huntite-type YGa3(BO3)4 (R32): theory against experiment

### Highest zone-center phonon (calculated without LO-TO splitting)
| source | value | notes |
|---|---|---|
| r²SCAN | 1325 cm⁻¹ | calculated |
| r2SCANh | 1342 cm⁻¹ | calculated |
| lab | 1330 cm⁻¹ | powder, IR absorption in KBr |